Simulation summary

* trigonal LaTiO3 (lanthanum titanium trioxide) (space group P3m1): HSEsol largest on-site spin moment 0.676 μB; vs observed: LaTiO3 (orthorhombic perovskite, GdFeO3-type, Pnma): ordered moment 0.57 μB (for Ti, neutron powder diffraction)
* tetragonal ordered Al0.5Ga0.5P (space group P-4m2), P-4m2 ordering, 22% unlike pairs: SevenNet-l3i5 (machine-learned potential) atomic volume 21 Å^3/atom
* tetragonal ordered SrHf0.5Ti0.5O3 (space group P4mm), under biaxial strain of +4.5% in the (001) plane, other dimensions fixed: MACE-MPA-0+D3(BJ) (machine-learned potential) energy difference ΔE with respect to the unstrained lattice 58.38 meV/atom, avg. in-plane stress (+ = tension) 14.11 GPa
* trigonal VSnS4 (space group P-3m1), uniaxially strained by +1% along [1-100]: rev-vdW-DF2 magnetic moment 0.2 Bohr magnetons per atom